We ran PET-OMat-S (machine-learned potential) on hexagonal titanium diboride (at 3 GPa) and found that its mean atomic volume is 8.5 Å³ per atom. Experiment gives TiB2 (P6/mmm) at ambient pressure a volume of 8.59 Å³/atom (diffraction).

When AlB2N2P [I-4m2] (+1.2% biaxial strain in the (001) plane) is calculated with PET-MAD-S 1.6 (machine-learned potential), the mean atomic volume is 9.5 Å³ per atom.

When ordered Ge0.5Si0.5O2 [I-4] is calculated with r2SCAN, the mean atomic volume is 15.3 Å³ per atom.

We ran PET-OMAD-S (machine-learned potential) on W2AgPt [Pmm2] and found that its mean atomic volume is 15.4 Å³ per atom.

We ran PBEsol on scheelite-type zirconium germanate and found that its mean atomic volume is 10.4 Å³ per atom. Experiment gives it a volume of 10.41 Å³/atom (diffraction).

We ran PBEsol on mercury telluride [F-43m] (at 2 GPa) and found that its mean atomic volume is 33.3 Å³ per atom. As measured, HgTe (F-43m) at ambient pressure has a volume of 33.85 Å³/atom (diffraction).

We ran PET-OMAD-S (machine-learned potential) on lithium fluoride (+0.5% uniaxial strain along [001]) and found that its mean atomic volume is 8.0 Å³ per atom. In experiments on unstrained LiF (Fm-3m), the volume is 8.17 Å³/atom (diffraction).

We ran CHGNet 0.3.0 (machine-learned potential) on rutile GeO2 [P42/mnm] (-3.6% biaxial strain in the (001) plane) and found that its mean atomic volume is 9.3 Å³ per atom. In experiments on unstrained GeO2 (P42/mnm), the volume is 9.26 Å³/atom (diffraction).

We ran PBEsol on half-Heusler HfPtGe [F-43m] (+1% biaxial strain in the (110) plane) and found that its mean atomic volume is 19.2 Å³ per atom.

We ran bond-order (force field) on zinc telluride and found that its mean atomic volume is 27.4 Å³ per atom. Experiment gives it a volume of 28.22 Å³/atom (diffraction).

When B2 RhAl [Pm-3m] (-0.5% uniaxial strain along [111]) is calculated with PBEsol, the mean atomic volume is 13.1 Å³ per atom.

When 2H-SiC [P63mc] is calculated with PBE, the mean atomic volume is 10.6 Å³ per atom. In experiments on it, the volume is 10.34 Å³/atom (diffraction).

We ran PBEsol on magnesium germanium nitride [R3m] (-1.2% biaxial strain in the (0001) plane) and found that its mean atomic volume is 11.7 Å³ per atom.

When Zn2SSe [P3m1] (-1.5% biaxial strain in the (0001) plane) is calculated with PBEsol, the mean atomic volume is 20.3 Å³ per atom.

When gold (at 12 GPa) is calculated with LDA, the mean atomic volume is 15.7 Å³ per atom. Experimentally, Au (Fm-3m) at ambient pressure has a volume of 16.96 Å³/atom (diffraction).

We ran PBEsol on ordered Ga0.5Al0.5P [P-4m2] and found that its mean atomic volume is 20.3 Å³ per atom.

When wurtzite cadmium selenide [P63mc] (at 0.5 GPa) is calculated with PBE, the mean atomic volume is 29.7 Å³ per atom. When CdSe (P63mc) at ambient pressure is measured, the volume is 28.05 Å³/atom (diffraction).

When galena (lead(II) sulfide) [Fm-3m] (at 1.5 GPa) is calculated with PBEsol, the mean atomic volume is 25.1 Å³ per atom. Measurements on PbS (Fm-3m) at ambient pressure find a volume of 26.15 Å³/atom (diffraction).

We ran non-SCC DFTB (tight binding) on C [Fd-3m] and found that its mean atomic volume is 5.7 Å³ per atom. Experimentally, it has a volume of 5.67 Å³/atom (diffraction).

We ran PBE on copper (+2.25% biaxial strain in the (001) plane) and found that its mean atomic volume is 12.1 Å³ per atom. In experiments on unstrained Cu (Fm-3m), the volume is 11.83 Å³/atom (diffraction).

When ZrSiC2 [R3m] is calculated with r2SCAN, the mean atomic volume is 14.1 Å³ per atom.

We ran PBEsol on ε-hafnium dihydride [I4/mmm] (-0.8% biaxial strain in the (001) plane) and found that its mean atomic volume is 8.4 Å³ per atom. Experiment gives unstrained HfH2 (I4/mmm) a volume of 8.77 Å³/atom (diffraction).

We ran PBEsol on aluminium phosphate [I-4] and found that its mean atomic volume is 15.8 Å³ per atom. In experiments on AlPO4 (P3121), the volume is 12.86 Å³/atom (diffraction).

We ran PBEsol on RbO3I [R3m] and found that its mean atomic volume is 17.9 Å³ per atom. In the lab, RbO3I (Pm-3m) shows a volume of 18.47 Å³/atom (diffraction).